Calculated properties

GGA-PBEsol gives MoNbO8Ti2 (C2/m, #12) a N(E) within ~0.4 eV of EF of 0.436 states/eV per atom, an electron spin polarization in an energy window around EF of 21.08 % and a maximum local spin moment of 0.695 μ_B.
GGA-PBE predicts that ZrSi2C3 (P63mc) has a wavenumber of the lowest-lying optical phonon at the Brillouin zone centre (negative if imaginary) of -39.03 1/cm.
SCAN predicts that CrSSe (P3m1, #156) (under biaxial strain of -4.5% in the (0001) plane) has a N(E) within ~0.2 eV of EF of 0.435 states/eV per atom, an average electron speed at the Fermi level of 4.198 10⁵ m/s, an electron spin polarization in an energy window around EF of 66.96 % and a maximum local spin moment of 2.671 μ_B.
GGA-PBE gives TiAl (R-3m) a N(E) within ~0.2 eV of EF of 1.127 states/eV per atom and an average electron speed at the Fermi level of 2.854 10⁵ m/s.
GGA-PBEsol predicts that ordered Hf0.5Ti0.5O2 (P21/c, #14) (uniaxial [100] strain of -2%) (remark: without LO-TO splitting) has a top zone-centre optical mode of 798 1/cm.
SevenNet-0 (machine-learned potential) predicts that GaO3Y (R-3c, #167) has a volume per atom of 11 Å^3/atom.
MACE-MPA-0 (machine-learned potential) predicts that Co5IrTa2 (Amm2, #38) (under biaxial strain of -3.6% in the (010) plane) has a strain energy of 40.19 meV/atom and an average in-plane normal stress (+ tensile, − compressive) of -13.36 GPa.
PW91 gives HfSi6TaV (P2, #3) (remark: doubtful: it includes the strain energy of another functional's geometry) a formation energy per atom of -0.4 eV atom⁻¹.
GGA-PBEsol gives GeHf5N8 (Pm, #6) a wavenumber of the lowest-lying optical phonon at the Brillouin zone centre (negative if imaginary) of 72.25 1/cm, an average ε∞ of 6.660 and an isotropically averaged refractive index n(λ → ∞) of 2.581.
LAK predicts that Bi2S3 (R-3m, #166) has a theoretical bandgap of 1.2 eV. When Bi2S3 (orthorhombic, Pnma) is measured, the band gap is 1.3 eV.
GGA-PBE gives FeNiO2 (P2/m) (remark: doubtful: the average over energy may be far from the value at the Fermi level itself, and can even change the other way) a N(E) within ~0.4 eV of EF of 0.757 states/eV per atom.
GGA-PBEsol gives TaW (P21/m, #11) an average nearest-neighbor distance at the 8-coordinate Ta site of 2.785 Å.
r2SCAN+rVV10 gives Cl6LiLuRb2 (R-3m, #166) (remark: doubtful: it includes the strain energy of another functional's geometry) a formation energy per atom of -2.4 eV atom⁻¹.
PW91+SOC predicts that L10 PtZn has a N(E) within ~0.2 eV of EF of 0.233 states/eV per atom.
PET-OMat-S (machine-learned potential) predicts that Mg2S3TeZn2 (P3m1, #156) has a Voigt–Reuss–Hill shear modulus of 21.51 GPa, a Young's modulus (Voigt–Reuss–Hill average) of 56.57 GPa, a second-order elastic constant C11 of 78.59 GPa, a second-order elastic constant C12 of 35.52 GPa, a second-order elastic constant C13 of 32.78 GPa and a second-order elastic constant C33 of 101.4 GPa.
rev-vdW-DF2 gives BN (Fmm2, #42) (at 1 GPa) a unit cell dimension a of 2.511 Å, a b-axis lattice constant of 6.400 Å, a c-axis lattice parameter of 4.340 Å, a volumetric mass density of 2.364 g cm⁻³, an average distance from each atom to its closest neighbor of 1.448 Å and a d_min(N–first shell) of 1.448 Å. Measurements on BN (phase not stated) at ambient pressure find a density of 2.2 g/cm³ (293 K).
PBEsol+U gives NiO4W (P2/c, #13) (uniaxial [001] strain of +1.5%) a net magnetic moment μ of 0.3 Bohr magnetons per atom.
LDA gives ordered W0.5Mo0.5S2 (P-6m2, #187) (under biaxial strain of -1% in the (0001) plane) a wavenumber of the lowest-lying optical phonon at the Brillouin zone centre (negative if imaginary) of 35.21 1/cm.
GGA-PBEsol predicts that ordered Sn0.5Si0.5C (P63mc, #186) has an effective mass of electrons of 0.35 mₑ.
GGA-PBEsol predicts that CeCdCuO4 (I4mm) (+1% uniaxial strain along [110]) has a N(E) within ~0.2 eV of EF of 0.164 states/eV per atom, a strain energy of 0.889 meV/atom and a uniaxial stress (tension positive) of 2.533 GPa.
r²SCAN predicts that HfO6SiZn2 (R3, #146) has a theoretical minimum direct energy gap of 4.227 eV.
MACE-MPA-0 (machine-learned potential) gives PtSeSn (P213, #198) a formation energy per atom of -0.5 eV atom⁻¹.
GGA-PBEsol gives Ta3VO10 (P-4) a formation energy per atom of -2.7 eV atom⁻¹.
HSE03 predicts that a freestanding sheet of AsBiSe2Te (isotropic in-plane strain of -1%) has a theoretical bandgap of 1.3 eV.